Computed values

compound	symmetry	system	theory	remark	result	experiment
ordered Hf₀.₂₅Zr₀.₅Ti₀.₂₅Si₂	Amm2, #38	-	WC	doubtful: it includes the strain energy of another functional's geometry	formation energy -0.67 eV/atom	-
MoS₂	-	2D sheet, both in-plane lattice constants changed by -1.2%	DFT-PBE	-	E(ε) − E(0) 4.494 meV atom⁻¹; average in-plane stress (tensile positive) -2.088 N/m	-
HLi	P6₃/mmc, #194	-	DFT-PBEsol	-	compression modulus 30 GPa	HLi (Fm-3m): bulk modulus = 33.7 GPa
HfS₅SeSn₂	P3m1, #156	-	r2SCAN+D3(BJ)	-	hole effective mass (harmonic mean over directions) 0.585 m_e	-
RuScAl2O6	R3	-	DFT-PBEsol	-	formation energy -2.52 eV/atom	-
NbO₄V	I4̄m2, #119	biaxial ε_∥ = +1%, (001) plane	DFT-PBEsol	-	lattice parameter along the a axis 3.895 Å; unit-cell parameter c 9.449 Å; crystallographic density D_x 4.814 g cm⁻³; avg. NN distance r_NN 1.980 Å; d_min(V–first shell) 1.981 Å; maximum distance from V to its first-shell neighbors 2.011 Å	-
Al₂C₂Ca₃Hf₃	P4̄m2, #115	-	DFT-PBE	-	electronic DOS in a window of about ±0.2 eV centered on the Fermi energy 0.340 states/eV per atom	-
Ag₂BaTe₄Zr	Cmm2, #35	-	AM05	-	hole effective mass (harmonic mean over directions) 0.568 m_e	-
ordered Ba₀.₅Ca₀.₅Ga₂	Pmmm, #47	-	MACE-MPA-0 (machine-learned potential)	without LO-TO splitting	highest optical phonon frequency at Γ 204 cm-1	-
Pb2SnTiO6	Fm-3m	-	DFT-PBEsol	-	formation energy -1.90 eV/atom	-
Al₂FeO₄	Fd3̄m, #227	-	rSCAN	-	net magnetic moment μ 0.00 μB per atom	-
hcp Ag	P6₃/mmc, #194	under biaxial strain of +1.5% in the (0001) plane, other dimensions fixed	SCC-DFTB (tight binding)	-	electronic DOS in a window of about ±0.2 eV centered on the Fermi energy 0.358 states/eV per atom; mean magnitude of the group velocity on the Fermi surface 11.11 10⁵ m/s; E(ε) − E(0) 6.100 meV atom⁻¹; half-trace of the in-plane stress tensor (compression negative) 3.291 GPa	-
Br₄Cl₂Cs₂Sn	I4/mmm, #139	-	DFT-PBEsol	-	mean atomic volume 33.8 Å3/atom	-
S₅Se₃VW₃	P3m1, #156	biaxial ε_∥ = +3%, (0001) plane	DFT-HSE06	-	calculated band gap 0.00 eV	-
In₃Mg	Pm3̄m, #221	-	DFT-PBEsol	-	compression modulus 46 GPa	-
LaYAl2O6	Imm2	+1.5% biaxial strain in the (001) plane, other dimensions held	HSE06@PBE	-	calculated minimum direct band gap 6.158 eV	-
Be₂MgO₅Zn₂	Cm, #8	-	GLLB-SC	-	hole effective mass (harmonic mean over directions) 1.928 m_e	-
zinc-blende ZrC	F-43m	-	RPBE	-	formation energy -0.36 eV/atom	ZrC (fcc metal sublattice, Fm-3m): formation enthalpy = -197 kJ/mol (298 K)
AgGaO₂	P4/mmm, #123	-	rev-vdW-DF2	-	mean atomic volume 12.9 Å3/atom	AgGaO2 (Pna21): volume = 13.59 Å³/atom (293 K, diffraction)
VNb2TaC4	R3m	+1.5% uniaxial strain along [0001]	DFT (LDA)	-	electronic DOS in a window of about ±0.2 eV centered on the Fermi energy 0.411 states/eV per atom	-
AuGeSc	F4̄3m, #216	-	PET-MAD-S 1.6 (machine-learned potential)	-	Hill-averaged shear modulus G_H 38.24 GPa; VRH Young's modulus 101.8 GPa; C11 129.8 GPa; C12 85.40 GPa; C44 55.04 GPa; ν_H 0.331	-
ordered Ga₀.₅Al₁.₅O₃	R3, #146	+1.5% shear, axes [112̄0] and [11̄00]	DFT-PBEsol	-	m_e* 0.38 m_e	-
anti-Ruddlesden-Popper Ca₄OP₂	-	under biaxial strain of +2.25% in the (110) plane, other dimensions fixed	rev-vdW-DF2	-	m_e* 0.28 m_e	-
ordered Zr₀.₂₅Hf₀.₇₅O₂	C222, #21	-	MACE-MPA-0 (machine-learned potential)	without LO-TO splitting	highest optical phonon frequency at Γ 702 cm-1	-